Relaxed structures from a DFT study of interstitial Cr in Si2CN4 (Aea2)

They can include metastable forms and reference structures, such as a clean host or a free molecule. Learned potentials proposed many of the starting structures, and made any amorphous part.

A periodic cell (C24CrN96Si48, charge -2, atomic moments summing to 1.8 μB), relaxed in r2SCAN:
169
Lattice="0 -13.9259 0 0 0 -14.5487 10.9346 -6.963 -7.2743" pbc="T T T"
N 10.726 -19.748 -21.609
N 10.267 -17.076 -21.087
Si 7.659 -18.017 -19.408
Si 10.44 -16.771 -19.409
Si 8.782 -9.71 -19.404
C 8.232 -6.903 -19.158
N 7.993 -5.724 -19.153
N 10.822 -15.146 -19.11
N 8.448 -8.088 -19.082
N 8.898 -17.08 -18.656
N 7.542 -10.672 -18.662
N 10.273 -10.129 -18.645
Si 8.738 -16.729 -16.981
Si 7.701 -11.074 -16.995
Si 10.435 -9.765 -16.972
Si 5.992 -4.15 -16.978
Si 4.912 -9.822 -16.949
C 8.228 -13.903 -16.77
N 8.114 -12.702 -16.784
N 8.346 -15.102 -16.698
N 5.236 -8.175 -16.656
N 10.824 -8.147 -16.702
C 5.447 -6.987 -16.727
N 5.659 -5.797 -16.739
N 2.765 -15.214 -16.272
N 7.516 -17.701 -16.233
N 10.255 -17.079 -16.233
N 6.185 -10.757 -16.229
N 3.422 -10.276 -16.23
N 8.911 -10.114 -16.223
N 4.774 -3.196 -16.231
C 2.553 -13.91 -16.107
Si 7.67 -18.035 -14.552
Si 4.877 -16.789 -14.556
Si 10.411 -16.72 -14.559
Si 0.463 -11.248 -14.555
Si 6.038 -11.161 -14.558
Si 3.227 -9.96 -14.554
Si 2.183 -4.307 -14.56
Si 8.746 -9.755 -14.547
N 4.989 -15.102 -14.254
N 10.762 -15.086 -14.308
Cr 2.244 -14.684 -14.287
C 5.406 -13.964 -14.321
C 0.503 -13.855 -14.321
C 10.933 -13.894 -14.303
N 5.825 -12.833 -14.336
N 2.881 -8.325 -14.267
N 8.385 -8.123 -14.294
C 2.667 -7.142 -14.322
C 8.196 -6.932 -14.31
N 2.45 -5.956 -14.317
N 8 -5.744 -14.267
N 0.291 -1.235 -14.275
N 6.175 -17.635 -13.796
N 8.9 -17.086 -13.801
N 2.014 -10.913 -13.811
N 7.53 -10.722 -13.792
N 4.768 -10.276 -13.804
N 10.258 -10.108 -13.793
N 0.679 -3.896 -13.801
N 3.439 -3.412 -13.795
C 2.549 -13.882 -12.486
N 2.731 -15.166 -12.203
Si 4.91 -9.813 -12.151
Si 3.208 -2.811 -12.167
Si 8.739 -16.721 -12.121
Si 2.212 -11.28 -12.121
Si 7.689 -11.061 -12.108
Si 10.429 -9.756 -12.112
Si 0.532 -4.179 -12.113
Si 5.981 -4.114 -12.129
N 5.267 -8.154 -11.979
C 5.445 -6.959 -11.973
N 8.372 -15.082 -11.889
C 8.224 -13.885 -11.891
N 5.625 -5.764 -11.926
N 8.078 -12.689 -11.841
N 10.835 -8.144 -11.838
C 0.007 -6.984 -11.841
N 0.118 -5.784 -11.769
N 2.598 -12.853 -11.69
N 7.5 -17.669 -11.376
N 10.25 -17.088 -11.375
N 0.692 -10.795 -11.373
N 6.173 -10.706 -11.367
N 3.409 -10.186 -11.398
N 8.906 -10.088 -11.364
N 2.047 -3.835 -11.363
N 4.75 -3.159 -11.387
Si 7.66 -18.016 -9.695
Si 10.447 -16.783 -9.685
Si 4.907 -16.698 -9.724
Si 0.54 -11.111 -9.698
Si 6.03 -11.065 -9.69
Si 3.27 -9.794 -9.737
Si 8.783 -9.726 -9.68
Si 2.212 -4.148 -9.69
N 5.247 -15.063 -9.467
C 10.915 -13.952 -9.481
C 5.468 -13.878 -9.473
N 2.916 -8.152 -9.5
C 2.749 -6.96 -9.464
C 8.223 -6.909 -9.451
N 7.974 -5.731 -9.462
N 10.854 -15.155 -9.416
C 0.022 -13.912 -9.425
N 5.715 -12.699 -9.405
N 8.444 -8.094 -9.402
N 2.587 -5.767 -9.363
N 0.129 -12.714 -9.335
N 8.897 -17.07 -8.955
N 4.786 -10.119 -8.953
N 6.147 -17.631 -8.949
N 2.048 -10.717 -8.945
N 7.541 -10.675 -8.942
N 10.288 -10.117 -8.941
N 0.697 -3.784 -8.933
N 3.417 -3.159 -8.94
Si 8.763 -16.691 -7.278
Si 2.218 -11.065 -7.274
Si 7.729 -11.014 -7.265
Si 4.944 -9.73 -7.282
Si 10.523 -9.709 -7.263
Si 0.544 -4.119 -7.254
Si 5.995 -4.064 -7.271
Si 3.261 -2.783 -7.268
N 8.402 -15.041 -7.052
C 5.463 -6.894 -7.062
N 2.872 -15.085 -7.019
C 2.727 -13.888 -7.04
C 8.259 -13.842 -7.045
N 2.581 -12.693 -7.002
N 8.117 -12.643 -6.984
N 5.291 -8.089 -7.048
N 0.165 -5.739 -6.961
N 5.631 -5.701 -7.021
N 7.507 -17.622 -6.525
N 0.706 -10.694 -6.528
N 6.194 -10.663 -6.531
N 3.441 -10.107 -6.517
N 8.946 -10.015 -6.54
N 2.056 -3.755 -6.506
N 4.77 -3.121 -6.5
Si 0.539 -11.086 -4.857
Si 6.03 -11.048 -4.861
Si 4.913 -16.687 -4.813
Si 3.261 -9.781 -4.825
Si 2.221 -4.112 -4.824
N 0.098 -12.707 -4.676
N 5.315 -15.065 -4.555
C 0.013 -13.907 -4.636
C 5.492 -13.873 -4.612
N 5.701 -12.686 -4.628
N 2.889 -8.141 -4.577
C 2.757 -6.942 -4.607
N 2.633 -5.74 -4.586
N 6.143 -17.673 -4.097
N 2.046 -10.759 -4.101
N 4.793 -10.12 -4.095
N 0.688 -3.796 -4.1
N 3.397 -3.103 -4.063
N 2.566 -12.937 -2.417
Si 2.206 -11.308 -2.435
Si 0.522 -4.176 -2.424
Si 3.207 -2.772 -2.349
N 0.028 -5.783 -2.219
N 0.688 -10.828 -1.686
N 2.059 -3.932 -1.692

A periodic cell (C24CrN96Si48, charge -4, atomic moments summing to 1.7 μB), relaxed in r2SCAN with forces of up to 0.18 eV/Å left:
169
Lattice="0 -13.9259 0 0 0 -14.5487 10.9346 -6.963 -7.2743" pbc="T T T"
N 10.268 -17.16 -21.092
Si 7.659 -18.048 -19.402
Si 10.441 -16.802 -19.425
Si 8.783 -9.745 -19.422
N 10.786 -15.16 -19.157
C 8.223 -6.937 -19.167
C 10.932 -13.964 -19.129
N 8.417 -8.124 -19.099
N 7.993 -5.754 -19.149
N 8.9 -17.11 -18.661
N 7.539 -10.698 -18.667
N 10.267 -10.152 -18.644
Si 8.742 -16.744 -16.988
Si 7.682 -11.09 -16.992
Si 4.931 -9.821 -16.95
Si 10.419 -9.777 -16.978
Si 5.975 -4.128 -16.959
C 8.236 -13.914 -16.785
N 8.123 -12.716 -16.807
N 8.38 -15.112 -16.728
N 5.278 -8.169 -16.705
N 10.78 -8.152 -16.696
C 5.467 -6.977 -16.742
N 5.661 -5.784 -16.73
N 2.838 -15.127 -16.427
N 7.517 -17.703 -16.235
N 10.259 -17.1 -16.238
C 2.716 -13.826 -16.226
N 6.18 -10.762 -16.234
N 3.429 -10.228 -16.234
N 8.899 -10.132 -16.226
N 4.769 -3.182 -16.218
Si 10.403 -16.735 -14.568
Si 0.53 -11.299 -14.555
Si 5.968 -11.254 -14.556
Si 3.248 -9.901 -14.552
Si 8.706 -9.783 -14.551
Si 7.646 -18.036 -14.55
Si 4.869 -16.678 -14.533
Si 2.182 -4.242 -14.55
Cr 2.857 -14.384 -14.363
C 2.692 -7.08 -14.358
N 2.511 -5.891 -14.355
N 10.756 -15.095 -14.314
C 0.821 -13.951 -14.345
C 10.926 -13.902 -14.316
C 4.781 -13.769 -14.321
N 0.051 -12.873 -14.324
N 5.724 -12.864 -14.349
N 2.867 -8.27 -14.305
N 8.345 -8.143 -14.301
C 8.18 -6.947 -14.325
N 8.014 -5.752 -14.294
N 0.364 -1.27 -14.311
N 4.969 -15.073 -14.219
N 6.151 -17.659 -13.805
N 8.898 -17.099 -13.803
N 2.047 -10.847 -13.804
N 7.503 -10.757 -13.806
N 4.792 -10.178 -13.818
N 10.235 -10.117 -13.796
N 0.648 -3.939 -13.808
N 3.416 -3.355 -13.778
C 2.736 -13.909 -12.389
Si 4.917 -9.803 -12.156
Si 8.731 -16.731 -12.124
Si 2.24 -11.274 -12.128
Si 7.669 -11.091 -12.133
Si 10.404 -9.756 -12.117
Si 0.539 -4.191 -12.124
Si 5.972 -4.117 -12.142
Si 3.212 -2.76 -12.145
C 10.932 -20.86 -11.927
N 8.373 -15.098 -11.88
C 8.208 -13.903 -11.892
N 5.303 -8.16 -11.901
N 10.781 -8.131 -11.865
C 5.472 -6.966 -11.935
N 5.65 -5.771 -11.911
N 2.825 -15.124 -11.849
N 8.076 -12.707 -11.82
N 0.137 -5.806 -11.752
N 2.595 -12.817 -11.661
N 7.5 -17.685 -11.379
N 10.242 -17.1 -11.374
N 0.707 -10.78 -11.377
N 6.163 -10.73 -11.373
N 3.414 -10.148 -11.393
N 8.887 -10.109 -11.377
N 2.047 -3.836 -11.368
N 4.753 -3.191 -11.372
Si 7.659 -18.039 -9.701
Si 10.444 -16.781 -9.681
Si 4.908 -16.716 -9.726
Si 0.555 -11.124 -9.717
Si 6.021 -11.091 -9.702
Si 3.275 -9.791 -9.734
Si 8.768 -9.755 -9.688
Si 2.205 -4.139 -9.702
C 5.47 -13.906 -9.463
C 10.917 -13.936 -9.492
C 8.195 -6.936 -9.468
N 7.992 -5.748 -9.455
N 5.303 -15.099 -9.421
N 10.791 -15.135 -9.442
C 0.01 -13.92 -9.434
N 5.674 -12.718 -9.411
N 2.925 -8.152 -9.438
N 8.36 -8.13 -9.447
C 2.751 -6.959 -9.445
N 2.58 -5.765 -9.377
N 0.136 -12.724 -9.347
N 8.891 -17.088 -8.956
N 7.534 -10.716 -8.95
N 4.791 -10.134 -8.954
N 6.145 -17.666 -8.95
N 2.05 -10.715 -8.944
N 10.269 -10.116 -8.949
N 0.694 -3.776 -8.931
N 3.42 -3.177 -8.932
Si 8.775 -16.745 -7.272
Si 2.216 -11.067 -7.278
Si 7.739 -11.05 -7.272
Si 4.957 -9.76 -7.285
Si 10.556 -9.657 -7.265
Si 0.531 -4.114 -7.257
Si 5.993 -4.092 -7.276
Si 3.263 -2.792 -7.27
C 5.479 -6.926 -7.059
N 2.898 -15.086 -7.019
N 8.431 -15.089 -7.024
C 2.741 -13.89 -7.045
C 8.266 -13.893 -7.045
N 2.587 -12.696 -7.009
N 8.099 -12.695 -7.011
N 5.327 -8.123 -7.038
N 0.168 -5.747 -6.985
N 5.626 -5.73 -7.022
N 7.502 -17.659 -6.524
N 0.704 -10.698 -6.535
N 6.194 -10.707 -6.537
N 3.446 -10.115 -6.523
N 8.945 -10.057 -6.548
N 2.04 -3.739 -6.505
N 4.768 -3.15 -6.504
Si 0.543 -11.074 -4.859
Si 6.027 -11.063 -4.859
Si 4.919 -16.705 -4.819
Si 3.273 -9.764 -4.837
Si 2.211 -4.089 -4.82
N 0.114 -12.701 -4.694
N 5.346 -15.083 -4.612
C 5.499 -13.888 -4.627
N 5.689 -12.698 -4.617
N 2.949 -8.111 -4.617
C 2.775 -6.918 -4.628
N 2.61 -5.723 -4.596
N 6.145 -17.686 -4.094
N 2.035 -10.692 -4.112
N 4.796 -10.122 -4.104
N 0.679 -3.771 -4.1
N 3.405 -3.106 -4.074
N 2.55 -12.872 -2.545
Si 2.216 -11.253 -2.451
Si 0.531 -4.139 -2.413
Si 3.223 -2.723 -2.353
N 0.097 -5.772 -2.224
N 0.7 -10.799 -1.688
N 2.056 -3.859 -1.686

A periodic cell (C24CrN96Si48, charge -3, atomic moments summing to 2.5 μB), relaxed in r2SCAN with forces of up to 0.11 eV/Å left:
169
Lattice="0 -13.9259 0 0 0 -14.5487 10.9346 -6.963 -7.2743" pbc="T T T"
N 10.269 -17.162 -21.091
Si 7.662 -18.037 -19.41
Si 10.44 -16.799 -19.422
Si 8.785 -9.733 -19.415
N 10.8 -15.162 -19.167
C 8.233 -6.926 -19.169
N 8.003 -5.744 -19.171
N 8.437 -8.111 -19.087
N 8.902 -17.106 -18.66
N 7.545 -10.696 -18.671
N 10.271 -10.152 -18.648
Si 8.741 -16.748 -16.985
Si 7.687 -11.102 -16.997
Si 4.935 -9.838 -16.951
Si 10.418 -9.781 -16.976
Si 5.988 -4.155 -16.973
C 8.232 -13.925 -16.782
N 8.126 -12.726 -16.815
N 8.364 -15.123 -16.711
N 5.271 -8.188 -16.686
N 10.796 -8.157 -16.705
C 5.469 -6.999 -16.742
N 5.671 -5.808 -16.746
N 2.831 -15.164 -16.412
N 7.52 -17.72 -16.237
N 10.259 -17.1 -16.237
C 2.685 -13.879 -16.226
N 6.181 -10.787 -16.235
N 3.432 -10.251 -16.233
N 8.898 -10.138 -16.227
N 4.77 -3.216 -16.229
Si 7.659 -18.059 -14.555
Si 10.406 -16.739 -14.565
Si 0.523 -11.288 -14.558
Si 5.965 -11.275 -14.56
Si 3.253 -9.93 -14.551
Si 2.18 -4.288 -14.562
Si 4.875 -16.738 -14.548
Si 8.702 -9.804 -14.549
C 0.771 -13.948 -14.35
N 5.668 -12.887 -14.374
C 2.668 -7.123 -14.356
N 2.462 -5.939 -14.378
N 4.913 -15.114 -14.25
N 10.753 -15.101 -14.309
Cr 2.805 -14.541 -14.324
C 10.929 -13.909 -14.313
C 4.771 -13.817 -14.332
N 0.037 -12.873 -14.344
N 2.864 -8.307 -14.276
N 8.327 -8.167 -14.291
C 8.17 -6.971 -14.319
N 8.011 -5.775 -14.29
N 0.453 -1.289 -14.322
N 6.166 -17.665 -13.805
N 8.902 -17.116 -13.804
N 2.049 -10.885 -13.804
N 7.503 -10.797 -13.811
N 4.79 -10.208 -13.814
N 10.235 -10.132 -13.803
N 0.659 -3.939 -13.81
N 3.43 -3.421 -13.786
C 2.688 -13.88 -12.401
Si 4.925 -9.81 -12.157
Si 3.218 -2.804 -12.172
Si 8.737 -16.741 -12.128
N 2.803 -15.142 -12.068
Si 2.228 -11.261 -12.12
Si 7.673 -11.102 -12.13
Si 10.405 -9.765 -12.128
Si 0.536 -4.195 -12.123
Si 5.98 -4.123 -12.14
N 8.376 -15.107 -11.891
C 8.211 -13.912 -11.887
N 5.292 -8.161 -11.915
N 10.795 -8.142 -11.875
C 0.009 -7.003 -11.86
C 5.461 -6.966 -11.939
N 5.634 -5.77 -11.908
N 8.07 -12.717 -11.806
N 0.148 -5.808 -11.754
N 2.571 -12.826 -11.656
N 7.502 -17.688 -11.38
N 10.249 -17.104 -11.377
N 0.703 -10.788 -11.372
N 6.168 -10.731 -11.369
N 3.421 -10.168 -11.395
N 8.891 -10.116 -11.379
N 2.044 -3.825 -11.369
N 4.754 -3.178 -11.385
Si 7.662 -18.032 -9.701
Si 10.444 -16.78 -9.688
Si 4.911 -16.714 -9.729
Si 0.552 -11.124 -9.705
Si 6.03 -11.081 -9.695
Si 3.279 -9.794 -9.735
Si 8.777 -9.747 -9.694
Si 2.207 -4.146 -9.702
N 5.273 -15.085 -9.451
C 5.47 -13.895 -9.469
C 10.916 -13.941 -9.495
N 2.924 -8.155 -9.464
C 2.755 -6.962 -9.461
C 8.211 -6.926 -9.466
N 10.819 -15.143 -9.438
C 0.015 -13.924 -9.434
N 5.692 -12.712 -9.404
N 8.396 -8.117 -9.444
N 2.592 -5.768 -9.389
N 7.997 -5.74 -9.447
N 0.141 -12.728 -9.346
N 6.147 -17.655 -8.955
N 8.895 -17.082 -8.958
N 4.795 -10.127 -8.955
N 10.283 -10.11 -8.951
N 2.057 -10.722 -8.946
N 7.545 -10.702 -8.949
N 0.693 -3.788 -8.94
N 3.418 -3.169 -8.944
Si 8.777 -16.725 -7.277
Si 2.224 -11.07 -7.276
Si 7.751 -11.03 -7.271
Si 4.963 -9.751 -7.285
Si 10.569 -9.678 -7.27
Si 0.532 -4.126 -7.265
Si 5.998 -4.083 -7.279
Si 3.26 -2.794 -7.275
C 5.48 -6.916 -7.061
N 2.889 -15.091 -7.024
N 8.451 -15.066 -7.029
C 2.74 -13.894 -7.045
C 8.289 -13.868 -7.043
N 2.594 -12.699 -7.007
N 8.13 -12.669 -7.001
N 5.32 -8.112 -7.041
N 0.174 -5.755 -6.983
N 5.636 -5.721 -7.025
N 7.506 -17.638 -6.529
N 0.711 -10.702 -6.534
N 6.208 -10.69 -6.537
N 3.454 -10.115 -6.525
N 8.961 -10.023 -6.55
N 2.043 -3.752 -6.514
N 4.768 -3.145 -6.511
Si 0.547 -11.084 -4.861
Si 6.034 -11.066 -4.865
Si 4.92 -16.709 -4.825
Si 3.278 -9.773 -4.837
Si 2.213 -4.104 -4.831
C 0.005 -13.908 -4.657
N 0.123 -12.711 -4.688
N 5.334 -15.087 -4.593
C 5.498 -13.893 -4.63
N 5.694 -12.704 -4.636
N 2.936 -8.126 -4.603
C 2.771 -6.931 -4.622
N 2.613 -5.735 -4.594
N 6.146 -17.691 -4.101
N 2.045 -10.716 -4.109
N 4.799 -10.134 -4.103
N 0.682 -3.781 -4.111
N 3.404 -3.115 -4.077
N 2.54 -12.884 -2.481
Si 2.212 -11.26 -2.446
Si 0.526 -4.153 -2.429
Si 3.227 -2.767 -2.361
N 0.068 -5.775 -2.231
N 0.698 -10.806 -1.686
N 2.053 -3.887 -1.692

A periodic cell (C24CrN96Si48, charge -1, atomic moments summing to 1 μB), relaxed in r2SCAN with forces of up to 0.11 eV/Å left:
169
Lattice="0 -13.9259 0 0 0 -14.5487 10.9346 -6.963 -7.2743" pbc="T T T"
N 10.25 -17.211 -21.086
Si 7.647 -18.036 -19.407
Si 10.431 -16.828 -19.424
Si 8.797 -9.732 -19.405
N 10.822 -15.191 -19.205
C 8.236 -6.924 -19.167
N 7.959 -5.752 -19.169
N 8.498 -8.1 -19.091
N 8.898 -17.114 -18.653
N 7.546 -10.677 -18.659
N 10.28 -10.185 -18.646
Si 8.744 -16.745 -16.982
Si 7.705 -11.08 -16.993
Si 4.925 -9.799 -16.956
Si 10.441 -9.792 -16.977
Si 5.987 -4.137 -16.977
C 8.231 -13.913 -16.777
N 8.09 -12.716 -16.78
N 8.371 -15.111 -16.716
N 5.264 -8.158 -16.665
N 10.853 -8.175 -16.739
C 5.445 -6.966 -16.725
N 5.625 -5.771 -16.724
N 7.506 -17.694 -16.226
N 10.254 -17.112 -16.228
N 2.747 -15.22 -16.242
N 6.188 -10.744 -16.231
N 3.428 -10.232 -16.232
N 8.918 -10.123 -16.221
N 4.771 -3.17 -16.228
C 2.617 -13.932 -16.026
Si 4.876 -16.736 -14.563
Si 10.405 -16.747 -14.554
Si 0.511 -11.307 -14.562
Si 6.039 -11.12 -14.558
Si 3.243 -9.91 -14.558
Si 2.183 -4.305 -14.563
Si 7.645 -18.036 -14.546
Si 8.757 -9.753 -14.548
N 10.753 -15.112 -14.306
Cr 2.455 -14.982 -14.25
N 4.887 -15.046 -14.255
C 0.685 -14.02 -14.321
C 5.344 -13.912 -14.322
C 10.931 -13.921 -14.3
N 0.047 -12.914 -14.343
N 5.784 -12.797 -14.336
N 2.903 -8.271 -14.281
N 8.411 -8.114 -14.307
C 2.789 -7.077 -14.298
C 8.174 -6.931 -14.309
N 7.927 -5.752 -14.253
N 0.441 -1.374 -14.266
N 2.701 -5.871 -14.247
N 6.139 -17.608 -13.791
N 8.89 -17.105 -13.797
N 2.027 -10.849 -13.814
N 7.535 -10.719 -13.793
N 4.778 -10.23 -13.802
N 10.264 -10.124 -13.792
N 0.66 -4.013 -13.803
N 3.34 -3.218 -13.842
C 2.616 -13.867 -12.519
N 2.712 -15.139 -12.24
Si 8.74 -16.731 -12.117
Si 2.223 -11.224 -12.137
Si 7.694 -11.066 -12.108
Si 4.924 -9.792 -12.141
Si 10.435 -9.78 -12.11
Si 0.535 -4.243 -12.101
Si 5.969 -4.097 -12.12
Si 3.196 -2.805 -12.138
N 5.276 -8.133 -11.962
C 5.433 -6.936 -11.959
N 8.389 -15.09 -11.889
C 8.227 -13.894 -11.897
N 8.065 -12.699 -11.854
N 5.588 -5.737 -11.914
N 2.611 -12.815 -11.797
N 10.866 -8.175 -11.833
C 0.034 -7.038 -11.846
N 0.184 -5.847 -11.693
N 7.486 -17.662 -11.372
N 10.249 -17.112 -11.374
N 0.7 -10.814 -11.37
N 6.179 -10.702 -11.366
N 3.42 -10.173 -11.388
N 8.913 -10.099 -11.361
N 2.049 -3.831 -11.36
N 4.733 -3.132 -11.388
Si 7.647 -18.033 -9.694
Si 10.438 -16.809 -9.683
Si 4.903 -16.691 -9.709
Si 0.547 -11.133 -9.694
Si 6.031 -11.061 -9.688
Si 3.271 -9.797 -9.72
Si 8.787 -9.739 -9.675
Si 2.217 -4.16 -9.68
N 5.231 -15.056 -9.47
C 10.929 -13.989 -9.469
C 5.463 -13.873 -9.474
N 2.901 -8.161 -9.481
C 2.76 -6.965 -9.458
C 8.225 -6.924 -9.451
N 7.954 -5.75 -9.468
N 10.859 -15.19 -9.404
C 0.043 -13.939 -9.443
N 5.71 -12.696 -9.412
N 8.476 -8.103 -9.392
N 2.627 -5.768 -9.372
N 0.154 -12.741 -9.341
N 8.89 -17.094 -8.956
N 6.137 -17.634 -8.949
N 2.054 -10.737 -8.939
N 7.543 -10.685 -8.942
N 10.289 -10.161 -8.942
N 4.789 -10.117 -8.945
N 0.698 -3.812 -8.932
N 3.407 -3.152 -8.939
Si 8.768 -16.734 -7.276
Si 2.22 -11.079 -7.264
Si 7.733 -11.045 -7.269
Si 10.535 -9.79 -7.262
Si 4.951 -9.736 -7.272
Si 0.543 -4.145 -7.252
Si 5.98 -4.071 -7.269
Si 3.248 -2.787 -7.262
C 5.453 -6.899 -7.055
N 2.845 -15.097 -7.008
N 8.477 -15.071 -7.031
C 2.72 -13.899 -7.029
C 8.291 -13.876 -7.038
N 2.593 -12.702 -6.988
N 8.113 -12.679 -6.991
N 5.294 -8.095 -7.031
N 0.169 -5.766 -6.96
N 5.607 -5.703 -7.023
N 7.491 -17.63 -6.522
N 0.703 -10.718 -6.517
N 6.203 -10.677 -6.531
N 3.443 -10.117 -6.509
N 8.956 -10.043 -6.542
N 2.056 -3.778 -6.503
N 4.762 -3.114 -6.497
Si 6.034 -11.045 -4.859
Si 4.91 -16.676 -4.813
Si 0.545 -11.113 -4.844
Si 3.259 -9.791 -4.819
Si 2.226 -4.13 -4.822
C 0.033 -13.937 -4.624
C 5.482 -13.866 -4.606
N 0.12 -12.737 -4.65
N 5.687 -12.679 -4.619
N 2.857 -8.156 -4.569
C 2.764 -6.953 -4.598
N 2.677 -5.747 -4.571
N 5.297 -15.057 -4.542
N 6.136 -17.666 -4.095
N 2.061 -10.797 -4.087
N 4.8 -10.106 -4.097
N 0.687 -3.835 -4.104
N 3.385 -3.089 -4.06
Si 2.215 -11.281 -2.403
Si 0.522 -4.211 -2.43
Si 3.202 -2.789 -2.353
N 2.58 -12.889 -2.205
N 0.061 -5.82 -2.201
N 0.679 -10.86 -1.689
N 2.059 -3.941 -1.693

A periodic cell (C24CrN96Si48, charge +1, atomic moments summing to 2.6 μB), relaxed in r2SCAN with forces of up to 0.13 eV/Å left:
169
Lattice="0 -13.9259 0 0 0 -14.5487 10.9346 -6.963 -7.2743" pbc="T T T"
N 10.825 -8.211 -21.581
N 10.244 -17.149 -21.08
Si 7.617 -18.103 -19.415
Si 10.4 -16.818 -19.401
Si 8.791 -9.809 -19.413
C 10.887 -13.995 -19.152
N 8.471 -8.114 -19.206
C 8.01 -7.013 -19.212
N 7.454 -5.906 -19.173
N 10.646 -15.177 -19.086
N 7.52 -10.678 -18.651
N 10.28 -10.191 -18.651
N 8.895 -17.285 -18.643
N 5.427 -5.736 -17.067
Si 8.729 -16.819 -16.982
Si 7.68 -11.135 -16.993
Si 10.437 -9.847 -16.965
Si 5.958 -4.076 -16.968
Si 4.948 -9.751 -16.942
N 8.312 -15.189 -16.813
C 8.161 -13.99 -16.834
N 7.992 -12.794 -16.822
C 5.386 -6.934 -16.77
N 10.79 -8.214 -16.706
N 5.337 -8.106 -16.539
N 7.489 -17.78 -16.236
N 10.235 -17.169 -16.228
N 6.173 -10.738 -16.234
N 8.922 -10.221 -16.221
N 3.43 -10.088 -16.214
N 4.778 -3.129 -16.202
Si 10.398 -16.784 -14.554
Si 0.539 -11.148 -14.565
Si 6.022 -11.125 -14.557
Si 2.239 -4.168 -14.56
Si 7.658 -18.132 -14.547
Si 4.947 -16.744 -14.509
Si 3.272 -9.795 -14.522
Si 8.775 -9.847 -14.545
N 10.711 -15.143 -14.342
C 5.496 -13.946 -14.295
N 0.152 -12.776 -14.311
N 5.644 -12.752 -14.333
N 8.41 -8.215 -14.303
C 2.771 -6.986 -14.293
C 8.204 -7.029 -14.338
N 2.666 -5.786 -14.336
N 7.981 -5.843 -14.331
C 0.027 -0.05 -14.341
N 5.355 -15.141 -14.2
N 2.888 -8.184 -14.191
N 6.147 -17.767 -13.8
N 8.887 -17.18 -13.806
N 2.055 -10.793 -13.811
N 7.541 -10.796 -13.804
N 4.801 -10.169 -13.804
N 10.288 -10.198 -13.797
N 0.715 -3.848 -13.807
N 3.428 -3.186 -13.788
Si 8.729 -16.818 -12.125
Si 2.21 -11.163 -12.136
Si 7.711 -11.168 -12.131
Si 4.962 -9.84 -12.123
Si 10.468 -9.839 -12.122
Si 0.557 -4.218 -12.132
Si 5.997 -4.205 -12.12
Si 3.268 -2.863 -12.108
N 8.35 -15.192 -11.873
C 2.726 -13.984 -11.869
C 8.214 -13.994 -11.902
N 2.562 -12.79 -11.88
N 8.074 -12.796 -11.874
C 5.47 -7.023 -11.876
N 0.175 -5.846 -11.882
N 5.619 -5.827 -11.859
N 2.885 -15.177 -11.793
N 5.317 -8.217 -11.829
N 10.858 -8.21 -11.848
N 7.511 -17.785 -11.366
N 10.242 -17.18 -11.379
N 0.702 -10.789 -11.373
N 6.192 -10.802 -11.384
N 3.442 -10.212 -11.389
N 8.941 -10.206 -11.381
N 2.065 -3.86 -11.373
N 4.79 -3.225 -11.376
Si 7.666 -18.144 -9.688
Si 4.949 -16.781 -9.71
Si 10.392 -16.787 -9.711
Si 0.548 -11.154 -9.693
Si 6.027 -11.161 -9.71
Si 3.28 -9.823 -9.725
Si 8.772 -9.849 -9.707
Si 2.233 -4.191 -9.691
C 5.51 -13.978 -9.469
N 2.932 -8.191 -9.482
C 2.785 -6.996 -9.472
C 0.03 -0.058 -9.463
N 5.393 -15.179 -9.432
N 10.716 -15.155 -9.446
N 0.193 -12.789 -9.441
N 5.638 -12.781 -9.44
N 8.398 -8.223 -9.434
C 8.214 -7.032 -9.447
N 2.656 -5.798 -9.396
N 8.02 -5.841 -9.386
N 7.54 -10.804 -8.951
N 4.798 -10.188 -8.974
N 10.286 -10.217 -8.966
N 3.429 -3.175 -8.961
N 6.131 -17.797 -8.943
N 8.88 -17.162 -8.949
N 2.055 -10.756 -8.949
N 0.716 -3.852 -8.941
Si 8.736 -16.768 -7.283
Si 2.239 -11.06 -7.261
Si 7.672 -11.124 -7.266
Si 4.938 -9.762 -7.325
Si 10.445 -9.837 -7.296
Si 0.589 -4.195 -7.253
Si 5.959 -4.098 -7.261
Si 3.257 -2.761 -7.3
N 5.34 -8.075 -7.246
N 2.855 -15.068 -7.07
C 5.388 -6.902 -7.051
N 8.351 -15.144 -7.012
C 8.153 -13.953 -7.009
C 2.767 -13.865 -7.048
N 2.689 -12.664 -6.967
C 0.038 -7.004 -7.025
N 7.939 -12.765 -6.939
N 0.286 -5.825 -6.941
N 5.431 -5.696 -6.743
N 7.502 -17.75 -6.533
N 0.707 -10.753 -6.528
N 6.177 -10.641 -6.521
N 8.925 -10.182 -6.533
N 3.44 -10.039 -6.533
N 2.093 -3.759 -6.521
N 4.792 -3.055 -6.531
Si 4.922 -16.562 -4.861
Si 0.577 -11.125 -4.851
Si 3.249 -9.593 -4.853
Si 5.984 -10.97 -4.842
Si 2.325 -4.123 -4.845
N 2.774 -7.981 -4.678
C 3.432 -6.887 -4.666
N 5.427 -14.989 -4.582
C 0.106 -13.977 -4.613
C 5.482 -13.781 -4.604
N 0.301 -12.784 -4.598
N 5.55 -12.582 -4.564
Cr 5.158 -5.814 -4.636
N 3.181 -5.597 -4.622
N 6.09 -17.657 -4.128
N 2.074 -10.653 -4.114
N 4.803 -9.957 -4.093
N 0.759 -3.88 -4.121
N 3.413 -2.969 -4.098
Si 2.225 -11.049 -2.45
Si 0.591 -4.208 -2.438
Si 3.254 -2.727 -2.397
N 2.647 -12.668 -2.219
C 0.038 -7.016 -2.192
C 2.769 -13.862 -2.143
N 0.285 -5.836 -2.136
N 2.901 -15.056 -1.999
N 0.702 -10.759 -1.684
N 2.084 -3.775 -1.683
